{"formula": "ordered AlP₀.₅As₀.₅", "sg": "#160", "xc": "revTPSS", "remark": "doubtful: it includes the strain energy of another functional's geometry", "formation enthalpy [eV/atom]": -0.5}
{"formula": "antifluorite potassium monoxide", "case": "N on the O site, site fraction 1/8", "xc": "DFT-LDA", "cell spin magnetic moment [μ_B]": 1, "maximum local spin moment [μ_B]": 0.982}
{"formula": "Si₃N₄ (silicon nitride)", "case": "film, in (0001) orientation,, thickness ~7 Å, P replacing the outermost N atoms", "xc": "HSE06@PBE", "VBM depth below vacuum [eV]": 6.7}
{"formula": "SiGe", "sg": "P1", "case": "neutral Si vacancy (site 3 of 4), 32-atom cell", "xc": "DFT (PBE)", "average outward movement of the atoms coordinating the defect site [Å]": -0.329, "displacement d_max of the most displaced host atom [Å]": 0.495}
{"formula": "GeScInSe4", "sg": "I-4m2", "xc": "DFT (r2SCAN)", "average DOS within approximately ±0.4 eV of the Fermi level [states/eV per atom]": 0.172}
{"formula": "HfSiO₄ (hafnium orthosilicate)", "sg": "#65", "experiment": "HfSiO4 (I41/amd): volume = 10.73 Å³/atom (diffraction)", "xc": "DFT (PBEsol)", "mean atomic volume [A^3/atom]": 10}
{"formula": "InGaN2", "sg": "P-4m2", "xc": "PET-OMat-S+D3(BJ) (machine-learned potential)", "mean atomic volume [A^3/atom]": 14}
{"formula": "ordered ZrGe₀.₅Si₀.₅O₄", "sg": "#10", "xc": "DFT (r2SCAN)", "remark": "doubtful: the cell and its end members may not have kept one structure", "mixing energy relative to Ge₃SiO₈ and Zr₃SiO₈ in the P2/m structure [meV atom⁻¹]": 61.11}
{"formula": "AuAg2", "sg": "P-3m1", "xc": "DFT (PBEsol)", "average DOS within approximately ±0.2 eV of the Fermi level [states/eV per atom]": 0.260, "average electron speed at the Fermi level [10⁵ m/s]": 13.34}
{"formula": "FeB-type titanium monoboride", "experiment": "formation enthalpy = -160 kJ/mol (298 K)", "xc": "PET-OMat-S (machine-learned potential)", "formation enthalpy [eV/atom]": -0.8}
{"formula": "CrTiZrN3", "sg": "Imm2", "xc": "DFT (PBEsol)", "magnetization M [μB/atom]": 0.4}
{"formula": "CoTe (cobalt(II) telluride)", "sg": "#194", "case": "(112̄0)-oriented surface, slab thickness = 5.9 Å", "xc": "DFT (PBE)", "average DOS within approximately ±0.4 eV of the Fermi level [states/eV per atom]": 1.013}